LiCuInAlTe4 (space group I-4), +2% uniaxial strain along [110]
functional: DFT-r2SCAN
remark: without LO-TO splitting
top optical phonon: 347 cm⁻¹

HfRu3N4 (space group Pm-3m)
functional: PET-OMat-S (machine-learned potential)
remark: without LO-TO splitting
top optical phonon: 476 cm⁻¹

C3S2 (space group Cmce)
functional: DFT (LDA)
remark: doubtful: it relaxed to a cell whose proportions differ from the given one's by over 8%; without LO-TO splitting
top optical phonon: 2174 cm⁻¹

LuSbI6 (space group C2), +2% (001) biaxial strain
functional: rVV10
remark: without LO-TO splitting
top optical phonon: 147 cm⁻¹

YGa3N4 (space group Pmm2), at the lattice parameters of InGa3N4
functional: GFN1-xTB (tight binding)
remark: without LO-TO splitting
top optical phonon: 498 cm⁻¹

Hf2Si (space group I4/mcm), +2.4% (001) biaxial strain
functional: DFT-HSE06
remark: without LO-TO splitting
top optical phonon: 343 cm⁻¹

TaW3Mo4 (space group Pmmm), -1.5% (100) biaxial strain
functional: PET-OMat-S (machine-learned potential)
remark: without LO-TO splitting
top optical phonon: 270 cm⁻¹

infinite-layer SrCuO2
functional: SOGGA
remark: without LO-TO splitting
top optical phonon: 525 cm⁻¹
measured: SrCuO2 (Cmcm): highest zone-centre phonon 580 cm⁻¹ (single crystal, polarized far-infrared reflectivity fit)

AgCuCo2O4 (space group P-6m2)
functional: PET-OMat-S (machine-learned potential)
remark: without LO-TO splitting
top optical phonon: 700 cm⁻¹

ScGaAlN3 (space group P3m1), uniaxially strained by -1% along [1-100]
functional: DFT-PBEsol
remark: without LO-TO splitting
top optical phonon: 706 cm⁻¹

LaIrAs (space group I4_1md), -1% (100) biaxial strain
functional: DFT-PBEsol
remark: without LO-TO splitting
top optical phonon: 259 cm⁻¹

La2AgSi3 (space group P-6m2)
functional: PET-OMat-S (machine-learned potential)
remark: without LO-TO splitting
top optical phonon: 311 cm⁻¹